Sc2Se2Te (Immm) by PET-OMAD-S+D3(BJ) (machine-learned potential) -> volume 24.2 Å³ per atom
SnPb4SeTe4 (C2/m), uniaxial strain ∥ [001]: +2% by GFN1-xTB (tight binding) -> volume 28.2 Å³ per atom
Ga2Al2N3As (P3m1), external pressure of 10 GPa by PBEsol -> volume 12.3 Å³ per atom
InGa2AlP4 (P-42m), +0.5% biaxial strain in the (001) plane by MS2 -> volume 21.9 Å³ per atom
In2ScAlAs4 (R3m) by PET-OMAD-S (machine-learned potential) -> shear modulus (Hill average) 15.41 GPa, Young's modulus (Hill average) 42.45 GPa, elastic constant C11 86.36 GPa, elastic constant C12 42.48 GPa, elastic constant C13 40.25 GPa, elastic constant C33 102.9 GPa
TiPtNiAl (F-43m) by PET-OMat-S (machine-learned potential) -> lowest optical phonon at the zone centre (negative if imaginary) 39.69 cm⁻¹
Ba2FeLi (R3m) by r2SCAN -> volume 41.4 Å³ per atom
CsNaS (P4/nmm) by vdW-DF3-opt2 -> volume 29.4 Å³ per atom [lab value: volume 30.43 Å³/atom (diffraction)]
WNi2 (Immm) by WC -> density of states within about 0.2 eV of the Fermi level 0.605 states/eV per atom, mean Fermi velocity 4.137 10⁵ m/s
MgSiN2 (Cm) by PBEsol -> energy of formation -1.14 eV per atom
TaNbB4 (Pmmm), 1:1 superlattice by PBEsol -> density of states within about 0.4 eV of the Fermi level 0.324 states/eV per atom, shear modulus (Hill average) 218.7 GPa, Young's modulus (Hill average) 531.4 GPa, Drude plasma energy (mean over directions) 8.514 eV, resistivity times mean free path, ρλ (mean over directions) 6.128 10⁻¹⁶ Ω m², Poisson's ratio (Hill average) 0.215
Au2BrI (P-42_1m), external pressure of 2 GPa by r2SCAN+D3(BJ) -> lowest optical phonon at the zone centre (negative if imaginary) 24.35 cm⁻¹
Sc4HfTiIn6 (I4/mmm), (001) in-plane biaxial strain of +2.25% by r2SCAN (remark: doubtful: two programs disagree under PBEsol) -> net moment 0.27 μB per atom
BaBi2B2O7 (R32) by r2SCAN (remark: without LO-TO splitting) -> top optical phonon 914 cm⁻¹
Sr2CuPdAl6 (Amm2) by PET-MAD-S 1.6 (machine-learned potential) -> volume 20.6 Å³ per atom
Ta3W2Mo (P4/mmm) by HSE06 -> calculated band gap 0.00 eV